First-principles data

Within r2SCAN meta-GGA, orthorhombic CuY3 in #62 is found to have a mean atomic volume of 28 Å3/atom.
Within r2SCAN+rVV10, Ge2Te3 in P-31m is found to have a mean atomic volume of 29 Å3/atom.
Within r2SCAN+rVV10, tetragonal SnCd2GeP4 in #82 is found to have a mean atomic volume of 24 Å3/atom.
Within r2SCAN+rVV10, B10F12 in I41/a is found to have a mean atomic volume of 12 Å3/atom. In experiments on it, the volume is 12.87 Å³/atom (diffraction).
tetragonal CoFe4V in #123 was studied in r2SCAN meta-GGA, where its mean atomic volume equals 12 Å3/atom.
Within r2SCAN meta-GGA, hexagonal Pd5Ca in #191 is found to have a mean atomic volume of 18 Å3/atom. Experimentally, Pd5Ca (P6/mmm) has a volume of 16.15 Å³/atom (diffraction).
monoclinic BiLi3O4 in #13 was studied in r2SCAN meta-GGA, where its mean atomic volume equals 10 Å3/atom.
SrCu2S2 in P-3m1 was studied in r2SCAN meta-GGA, where its mean atomic volume equals 19 Å3/atom.
Within r2SCAN+rVV10, monoclinic Al2LiTe3I in #8 is found to have a mean atomic volume of 32 Å3/atom.
Within r2SCAN meta-GGA, tetragonal ordered CdTe0.2S0.8 in #119 is found to have a mean atomic volume of 27 Å3/atom.
monoclinic Mg2Ge2As3P in #5 was studied in r2SCAN meta-GGA, where its mean atomic volume equals 24 Å3/atom.
Na2Te in Fm-3m was studied in r2SCAN+rVV10, where its mean atomic volume equals 32 Å3/atom. In experiments on Na2Te (Fm-3m), the volume is 32.42 Å³/atom (diffraction).
monoclinic ordered Hf0.5Zr2.5N2 in #12 was studied in r2SCAN meta-GGA, where its mean atomic volume equals 14 Å3/atom.
Ag2In2GeS6 in Cc was studied in r2SCAN meta-GGA, where its mean atomic volume equals 24 Å3/atom.
tetragonal Ba2OTe in #129 was studied in r2SCAN meta-GGA, where its mean atomic volume equals 37 Å3/atom. When it is measured, the volume is 31.49 Å³/atom (200 K, diffraction).
rhombohedral Ga4Ni3Sr3 in #160 was studied in r2SCAN meta-GGA, where its mean atomic volume equals 21 Å3/atom.
orthorhombic ZnZr3O in #63 was studied in r2SCAN meta-GGA, where its mean atomic volume equals 17 Å3/atom.
Within r2SCAN meta-GGA, Ag2PbGeS4 in Ama2 is found to have a mean atomic volume of 23 Å3/atom.
tetragonal CuNi3 in #139 was studied in r2SCAN meta-GGA, where its mean atomic volume equals 11 Å3/atom.
Within r2SCAN meta-GGA, trigonal Ca2SCl2 in #164 is found to have a mean atomic volume of 26 Å3/atom.
Within r2SCAN+rVV10, trigonal VIn2Te4 in #164 is found to have a mean atomic volume of 33 Å3/atom.
TiO(SO4) in Pnma was studied in r2SCAN meta-GGA, where its mean atomic volume equals 14 Å3/atom. In experiments on TiO(SO4) (Pnma), the volume is 12.95 Å³/atom (298 K, diffraction).
tetragonal Ni3La2As4 in #115 was studied in r2SCAN meta-GGA, where its mean atomic volume equals 19 Å3/atom.
Within r2SCAN meta-GGA, hexagonal Ga3Nb2Hf3 in #193 is found to have a mean atomic volume of 18 Å3/atom. Measurements on Ga3Nb2Hf3 (P63/mcm) find a volume of 18.30 Å³/atom (diffraction).
trigonal ScAgSe2 in #164 was studied in HSE06+D3, where its mean atomic volume equals 21 Å3/atom.
orthorhombic V3AsN in #63 was studied in r2SCAN meta-GGA, where its mean atomic volume equals 12 Å3/atom.
cubic Rh3V13 in #221 was studied in r2SCAN meta-GGA, where its mean atomic volume equals 13 Å3/atom.
Within r2SCAN meta-GGA, MnCoP2 in Pmc21 is found to have a mean atomic volume of 12 Å3/atom.
monoclinic Al2TeS2 in #9 was studied in r2SCAN meta-GGA, where its mean atomic volume equals 25 Å3/atom.
monoclinic Sb2TeS2 in #12 was studied in rev-vdW-DF2, where its mean atomic volume equals 28 Å3/atom.
Within DFT (PBEsol), trigonal Rh3Zr2Hf in #164 is found to have a mean atomic volume of 17 Å3/atom.
Within r2SCAN meta-GGA, cubic Mn3Nb3C in #227 (spin polarization neglected) is found to have a mean atomic volume of 13 Å3/atom.